Computed values

crystal & space group & functional & remark & calculated VBM–CBM gap [eV] & measured \\
\hline
Nb₂Ni₉Zn intermetallic & #164 & GGA-PBEsol & - & 0.00 & - \\
demicheleite-(Br) (BiSBr) & - & an optimally tuned hybrid with spin-orbit coupling & - & 2.22 & band gap 1.95 eV (experimental value quoted from Springer Materials) \\
CuZrIO6 & P312 & HSE06+D3 & - & 1.38 & - \\
PbCdPo₂ & #113 & HSE & - & 0.29 & - \\
ordered Cs₀.₅Na₀.₅Cl & #225 & r²SCAN+rVV10 & - & 4.91 & - \\
KBa2FeSe4 & I-42m & r²SCAN & - & 1.16 & - \\
rubidium molybdenum oxide (Rb₂MoO₄) & #114 & HSE & - & 6.13 & - \\
β-P₄S₅ & - & HSE & - & 3.20 & - \\
LiBF₄ & #88 & HSE & - & 10.97 & - \\
ScWB₂O₆ & #148 & r²SCAN & - & 1.56 & - \\
Y₂BrCl₂ & #12 & HSEsol & - & 1.20 & - \\
chromium fluoride (Cr₅F₁₃) & #12 & r²SCAN+U & - & 0.90 & - \\
cesium tantalum sulfide (Cs₃TaS₄) & #217 & HSE & - & 3.68 & - \\
barium uranium sulfide (BaU₂S₄) & #122 & GGA-PBE & - & 0.00 & - \\
Ba5Nb4O15 & P-3m1 & HSE & - & 4.26 & band gap 3.8 eV \\
cesium barium fluoride (Cs₂BaF₄) & #122 & HSE & - & 8.13 & - \\
sodium nickel palladium fluoride (Na₂NiPdF₆) & #146 & r²SCAN & - & 1.74 & - \\
sodium holmium scandium oxide (Na₂HoScO₄) & #166 & HSE & 4f levels left out & 5.88 & - \\
CuScWCl7 & P-1 & r²SCAN+rVV10 & - & 1.66 & - \\
Mg₂H₇B & #5 & HSE & - & 4.49 & - \\
EuNi2Pt3 & P6/mmm & r²SCAN & - & 0.00 & - \\
LiPtGa₂ intermetallic & #225 & GGA-PBE & - & 0.00 & - \\
potassium actinium titanium oxide (KAcTi₂O₆) & #160 & HSE & - & 3.44 & - \\
MnBeSiO₄ & #82 & r²SCAN+U & - & 3.92 & - \\